When B2 CdTe is calculated with OFR2, the density of states within about 0.2 eV of the Fermi energy is 0.771 states/eV per atom and the ⟨v_F⟩ is 7.097 10⁵ m/s.

When NaCuIn2Se4 (space group Fmm2) is calculated with HSE, the computed E_gap is 1.1 eV.

We ran GW (G0W0 from PBEsol) on CsNaO8BrCl (space group R3m) and found that its optical absorption threshold at 10 per micron is 8.869 eV, its R at 589 nm is 4.526 %, its n(589 nm) is 1.540, its 589 nm extinction coefficient is 0.000, its n(193 nm) is 1.644 and its 193 nm extinction coefficient is 0.000.

We ran r²SCAN+SOC on rhombohedral Y5Ti3N8 (space group #166) (C2/m ordering, 50% unlike pairs) and found that its density of states within about 0.4 eV of the Fermi energy is 0.278 states/eV per atom and its configurational energy (R-3m ordering taken as zero) is 0.000 meV/atom.

When rhombohedral Ga4Al3PAs6 (space group #160) is calculated with GGA-PBEsol, the computed E_gap is 0.9 eV.

When rhombohedral YCuF6 (space group #148) is calculated with SevenNet-l3i5 (machine-learned potential) (remark: without LO-TO splitting), the ω_max(Γ) is 588 cm-1.

When CsCa2BiO5 (space group Immm) is calculated with r²SCAN, the effective mass of electrons is 0.57 m0.

When SrBi2O6 (space group P-31m) (+1% uniaxial strain along [11-20]) is calculated with MS1, the computed E_gap is 1.5 eV. In the lab, unstrained SrBi2O6 (PbSb2O6 type, P-31m) shows a band gap of 1.93 eV.

When K2NaYCl6 (space group R-3) is calculated with r²SCAN, the median ħω of optical transitions is 10.19 eV.

When TlSe-type InGaTe2 (space group #140) (+1% uniaxial deformation along [100]) is calculated with r²SCAN, the average volume per atom is 31 Å³/atom.

We ran HSE on monoclinic C3H6CrN2O6 (space group #11) (-2.25% equibiaxial strain in (001)) and found that its computed E_g^dir is 2.844 eV.

We ran HSE on tetragonal RhNiP (space group #129) and found that its density of states within about 0.2 eV of the Fermi energy is 0.082 states/eV per atom.

We ran PET-OMat-S (machine-learned potential) on orthorhombic YCd4 (space group #51) and found that its bulk elastic modulus is 51 GPa.

We ran PET-OMat-S (machine-learned potential) on L12 Ni3Sn (space group Pm-3m) (+1.2% uniaxial strain along [001]) and found that its average volume per atom is 13 Å³/atom. Measurements on unstrained Ni3Sn (Pm-3m) find a volume of 13.03 Å³/atom (diffraction).

When tetragonal Fe4CuAl5 (space group #123) is calculated with EAM (force field), the G_VRH is 25.97 GPa, the Hill-averaged Young's modulus is 69.51 GPa, the elastic tensor component C11 is 105.8 GPa, the elastic tensor component C12 is 71.92 GPa, the elastic tensor component C13 is 71.79 GPa and the elastic tensor component C33 is 66.76 GPa.

We ran LDA on TiPtAu7 (space group Imm2) and found that its density of states within about 0.2 eV of the Fermi energy is 0.670 states/eV per atom.

We ran DD-PBE0 on zircon-type LuVO4 (space group I41/amd) (-0.5% uniaxial strain along [110]) and found that its computed E_gap is 4.9 eV. Measurements on unstrained LuVO4 (I41/amd) find a band gap of 3.76 eV (optical absorption).

We ran rVV10 on rhombohedral CuAgIrBr6 (space group #146) (+2.4% equibiaxial strain in (0001)) and found that its density of states within about 0.2 eV of the Fermi energy is 0.901 states/eV per atom, its elastic strain energy is 6.354 meV/atom and its direction-averaged in-plane stress σ_ip (positive for tension) is 1.613 GPa.

We ran LDA on tetragonal Sr2CuSeO6 (space group #87) (remark: doubtful: the run may have ended in a false, metastable or unconverged electronic or spin state) and found that its magnetic moment per atom is 0.0 μB per atom.

We ran GGA-PBEsol on orthorhombic Ti4C3O (space group #65) and found that its average volume per atom is 10 Å³/atom.

We ran GGA-PBEsol on rhombohedral Sn3HgSTe3 (space group #160) and found that its average volume per atom is 28 Å³/atom.

When monoclinic Ba5B3O9F (space group #8) is calculated with HSE, the computed E_gap is 5.2 eV. Experimentally, Ba5B3O9F (orthorhombic, Sr5(BO3)3F type, Pnma) has an optical gap of 5.42 eV (single crystal, 80 K, optical absorption).

When BiO2 (space group P42/mnm) is calculated with LDA, the density of states within about 0.2 eV of the Fermi energy is 0.382 states/eV per atom.

We ran r²SCAN on tetragonal Ti4FeAu3 (space group #123) (+1.5% equibiaxial strain in (110)) and found that its density of states within about 0.2 eV of the Fermi energy is 1.052 states/eV per atom, its elastic strain energy is 3.626 meV/atom and its direction-averaged in-plane stress σ_ip (positive for tension) is 2.615 GPa.

We ran GGA-PBEsol on tetragonal CdCoO2 (space group #123) and found that its polycrystalline longitudinal sound velocity is 5.411 km s⁻¹, its isotropic aggregate V_S is 2.265 km s⁻¹ and its θ_D from the mean sound velocity is 339.5 K.

When Zn2PbSe4 (space group I-42m) is calculated with MS1, the reciprocal of the direction-averaged inverse hole effective mass is 0.225 m0.

When Ga2Al3AsSb4 (space group Cm) (+1% uniaxial strain along [010]) is calculated with HSE, the computed E_g^dir is 1.122 eV, the elastic strain energy is 0.807 meV/atom and the stress along the uniaxial loading direction (positive for tension) is 0.887 GPa.

When tetragonal NaLi2CrO4 (space group #121) (pressurized to 2.5 GPa) is calculated with r²SCAN, the unit cell dimension a is 4.980 angstrom, the lattice constant c is 6.867 angstrom, the density ρ is 2.980 g/cm³, the average nearest-neighbour interatomic distance is 1.847 angstrom, the shortest Li–neighbor distance in the first coordination shell is 1.942 angstrom and the maximum first-shell Li–neighbour separation r_max is 1.942 angstrom.

When monoclinic NbW3Ni4Ge4 (space group #6) (+0.75% equibiaxial strain in (001)) is calculated with r²SCAN, the density of states within about 0.4 eV of the Fermi energy is 0.434 states/eV per atom, the elastic strain energy is 1.642 meV/atom and the direction-averaged in-plane stress σ_ip (positive for tension) is 2.532 GPa.

We ran WC on tetragonal Ba2MgAg3Sn4 (space group #115) and found that its density of states within about 0.2 eV of the Fermi energy is 0.445 states/eV per atom.

When monoclinic Cd3Se2Te (space group #10) is calculated with r²SCAN, the density ρ is 6.911 g/cm³, the average nearest-neighbour interatomic distance is 2.848 angstrom, the unit cell dimension a is 7.164 angstrom, the b-axis length is 4.113 angstrom, the lattice constant c is 10.16 angstrom and the conventional unit cell angle β is 90.19 °.

We ran rVV10 on orthorhombic GaBNAs (space group #35) and found that its average volume per atom is 18 Å³/atom.